PBEsol gives AsLiMnO in Pmma a total magnetic moment per atom of 0.00 μB per atom.
HSE06 gives SrMnO3 in R-3c (spins alternating (0001) planes) a total magnetic moment per atom of 0.00 μB per atom.
r2SCAN predicts that Ba2SrRuO6 in I4/m has a total magnetic moment per atom of 0.20 μB per atom.
Experimentally, CrSBr (orthorhombic layered van der Waals, Pmmn) has a saturation moment per atom of 0.9167 μB (single crystal, in a saturating field, magnetization). r2SCAN gives CrSBr in C2/m a total magnetic moment per atom of 1.00 μB per atom.
HSE06 predicts that Co$_5$In$_2$Ni in R3m (under biaxial strain of +2% in the (10$\bar{1}$0) plane, other dimensions fixed) (remark: doubtful: the cells may be in different spin or electronic states, so their differences needn't come from the stated change) has a total magnetic moment per atom of 1.38 μB per atom.
rVV10 predicts that Pt$_2$S$_6$V in R$\bar{3}$ (AFM, alternating (10$\bar{1}$1) planes) has a total magnetic moment per atom of 0.00 μB per atom.
HSE06 predicts that NpS in Fm-3m (remark: doubtful: the cells may be in different spin or electronic states, so their differences needn't come from the stated change) has a total magnetic moment per atom of 2.00 μB per atom.
BEEF-vdW predicts that FeMn$_3$Ni$_3$ in R3m (using the FePt$_3$Ni$_3$ cell parameters) has a total magnetic moment per atom of 1.98 μB per atom.
rSCAN gives Al$_2$Co$_3$ in P4/mmm (under biaxial strain of +1.5% in the (001) plane, other dimensions fixed) a total magnetic moment per atom of 0.54 μB per atom.
LDA+SOC gives CoIn$_2$ in Fm$\bar{3}$m (using the PdIn$_2$ cell parameters) a total magnetic moment per atom of 0.00 μB per atom.
r2SCAN predicts that Cr$_5$Fe$_3$Mn$_3$Si$_5$ in R3m (-1.5% (0001) biaxial strain) (remark: doubtful) has a total magnetic moment per atom of 0.06 μB per atom.
optB88-vdW gives Cu$_6$InV in P4/mmm (remark: not the ground state) a total magnetic moment per atom of 0.25 μB per atom.